At the PBEsol level, LaScTaNbO8 (space group Cm) (1 + 1 superlattice) shows a calculated band gap E$_g$ of 3.0 eV.
According to LDA, a two-dimensional structure of In$_2$SeS (bilayer, 0° twist, Se atop S) (remark: doubtful) has an ionisation energy of 6.3 eV.
According to PBE0, TiSe2 (space group I-42d) has a calculated band gap E$_g$ of 2.4 eV. In the lab, TiSe2 (1T, normal state (1x1x1), P-3m1) shows a band gap of 0.07 eV (300 K, earlier equilibrium experiments).
According to PBEsol, NaMgAs (space group P4/nmm) has an E$_{form}$ of -0.6 eV per atom.
According to PBE+D3, a sheet of SbBiSeTe2 (two layers, parallel, Te over Se) (remark: doubtful) has an ionisation energy of 5.1 eV.
According to PBE+D3, a two-dimensional structure of InGaS$_2$ (2L, θ = 0°, S-over-hollow registry) has a calculated band gap E$_g$ of 1.4 eV.
According to PBEsol, TaTiB$_4$ (space group P6/mmm) (superlattice with 1/1 periodicity) has a density of 8.654 g/cm³, a mean distance to the closest neighbouring atom of 1.974 Å, a unit-cell edge length a of 3.057 Å, a length of lattice vector c of 6.449 Å, a mean nearest-neighbour (NN) distance of titanium for a coordination number of 12 of 2.358 Å and a mean nearest-neighbour (NN) distance of tantalum for a coordination number of 12 of 2.423 Å.
At the PBEsol level, PdPtAs4 (space group P-1) (1 + 1 superlattice) (remark: doubtful: the k-points may have missed a band edge, or a crossing of bands) shows a m$_e$* of 0.20 m₀.
At the PBE level, Ta$_2$CuAgS$_4$ (space group P3m1) (superlattice with 2/2 periodicity) shows a density of 7.886 g/cm³, a mean distance to the closest neighbouring atom of 2.394 Å, a unit-cell edge length a of 3.364 Å, a length of lattice vector c of 28.43 Å, a mean nearest-neighbour (NN) distance of copper for a coordination number of 4 of 2.314 Å and a mean nearest-neighbour (NN) distance of silver for a coordination number of 4 of 2.685 Å.
At the PBEsol level, YNiCo (space group Imma) shows a N(E) within ~0.4 eV of E$_F$ of 0.969 states/eV per atom, a DOS spin polarization near E$_F$ of -33.65 % and a maximum atom-resolved spin moment of 0.879 Bohr magnetons.
At the PET-MAD-S 1.6 (machine-learned potential) level, ZrTaGe2Si2 (space group P2) (2 + 2 superlattice) shows a volume of 16 Å³ per atom.
At the RPBE level, cassiterite (SnO$_2$) shows a stiffness matrix element C44 of 80.61 GPa, a ν$_H$ of 0.279, an aggregate compressional wave velocity V$_P$ of 6.397 km/s, a speed of sound (shear waves, polycrystal) of 3.541 km/s and a Debye temperature Θ$_D$ from the average sound velocity of 500.5 K. Measurements on SnO2 (P42/mnm) find a C44 of 103.1 GPa (single crystal, 300 K), a Poisson's ratio of 0.29 (298 K), a longitudinal speed of sound of 7.02 km/s (rutile), a transverse speed of sound of 3.84 km/s (rutile) and a Debye temperature of 570 K.
According to LDA, a two-dimensional structure of Al$_2$SeS (bilayer, 0° twist, Se atop Al) (remark: doubtful) has an ionisation energy of 5.7 eV.
According to LDA, W2N (space group R-3m) has a density of 18.00 g/cm³, a mean distance to the closest neighbouring atom of 2.141 Å, a unit-cell edge length a of 2.860 Å, a length of lattice vector c of 14.91 Å and a mean nearest-neighbour (NN) distance of tungsten for a coordination number of 3 of 2.141 Å. In the lab, W2N (cubic, Fm-3m) shows a density of 17.7 g/cm³.
At the EAM (force field) level, Ti2NiCu (space group P4/nmm) shows a volume of 15 Å³ per atom.
At the PBEsol level, Li$_2$TaSbS$_6$ (space group R3) (superlattice with 1/1 periodicity) shows a volume of 19 Å³ per atom.
According to LDA, Pt$_2$CuAl (space group P4/mmm) has a volume of 13 Å³ per atom.
At the PBE level, RbLaZr$_2$O$_6$ (space group Amm2) shows a m$_h$* (harmonic average over directions) of 1.450 m₀.
At the LDA level, a two-dimensional structure of ZrAsBr (bilayer, parallel stacking, As over As) (remark: doubtful) shows an ionisation energy of 4.8 eV.
At the revPBE level, zinc-blende AlP shows a m$_e$* of 0.33 m₀.
According to PBE, CeCu2SiGe (space group I4mm) has a unit-cell edge length a of 4.124 Å, a length of lattice vector c of 10.02 Å, a density of 7.168 g/cm³, a mean distance to the closest neighbouring atom of 2.552 Å and a mean nearest-neighbour (NN) distance of cerium for a coordination number of 16 of 3.202 Å.
At the PBEsol level, YAl$_2$Ge$_2$ (space group P-3m1) shows an E$_{form}$ of -0.5 eV per atom.
According to HSE06, Cd$_2$SSe (space group P6$_3$mc) has a calculated band gap E$_g$ of 1.4 eV.
At the PBE level, rutile (TiO$_2$) shows a stiffness matrix element C44 of 114.6 GPa, a ν$_H$ of 0.279, an aggregate compressional wave velocity V$_P$ of 9.260 km/s, a speed of sound (shear waves, polycrystal) of 5.124 km/s and a Debye temperature Θ$_D$ from the average sound velocity of 771.4 K. Experimentally, TiO2 (P42/mnm) has a C44 of 124 GPa, a Poisson's ratio of 0.28 (rutile), a longitudinal speed of sound of 9.26 km/s (rutile, polycrystal, Hill average from single-crystal data), a transverse speed of sound of 5.14 km/s (rutile, polycrystal) and a Debye temperature of 760 K (rutile).